| compound | symmetry | theory | result | experiment |
|---|---|---|---|---|
| hafnium lead germanide (Hf4PbGe) | I422, no. 97 | MACE-MPA-0 (machine-learned potential) | volume 21.2 Å³/atom | - |
| molybdenum telluride (MoTe2) | P-6m2, no. 187 | LDA | calculated band gap 0.96 eV | MoTe2 (2H, P63/mmc): band gap = 0.88 eV (300 K, infrared measurement at ambient conditions) |